Simulation summary

Calculations on HfNi4B4 [#137] with DFT-PBE yield a net magnetic moment μ of 0.0 μ_B/atom. With r²SCAN+rVV10, we obtain for 1T'-TaTe2 [#12] a net magnetic moment μ of 0.0 μ_B/atom. With DFT-PBE, we obtain for EuIr2BeSi [#107] a volume of 17 Å^3/atom. In experiments on Li5ReO6 (C2/m), the volume is 8.70 Å³/atom (diffraction). Calculations on Li5ReO6 [#12] with DFT-PBE yield a volume of 9 Å^3/atom. Calculations on ZnVF4 [I41md] (start: r²SCAN) with DFT (r²SCAN) yield a starting DFT (r2SCAN) gap for G0W0 of 0.90 eV. Calculations on AgTiF6 [#14] with r²SCAN+U yield a maximum local moment m_max of 0.47 Bohr magnetons, a magnetization of 0.00 T and an energetic preference for ferromagnetism over the lowest-lying alternative ordering of -65 meV per magnetic atom. Calculations on Cr2(CN2)3 [C2/m] with r²SCAN+rVV10 yield a maximum local moment m_max of 2.46 Bohr magnetons, a magnetization of 0.00 T and an energetic preference for ferromagnetism over the lowest-lying alternative ordering of -13 meV per magnetic atom. With DFT-HSE06, we obtain for KNaVF6 [#129] a calculated smallest valence-to-conduction band separation at the same k-point of 3.37 eV. Calculations on Rb2PtCl4 [#123] (compare: mixture) with DFT-PBE yield a volume per atom (PBE) of 34.44 Å^3/atom and a formation energy (DFT-PBE) of -1.397 eV atom⁻¹. With r²SCAN+rVV10, we obtain for RbMn3CrO8 [R3m] a compression modulus of 60 GPa. With DFT-r2SCAN, we obtain for ScCrF5 [#15] (remark: the magnetic order is undecided) a net magnetic moment μ of 0.6 μ_B/atom. With GW (G0W0 from HSE06), we obtain for Sr2BN2(N3) [#166] (start: HSE06) a calculated band-gap energy of 4.6 eV.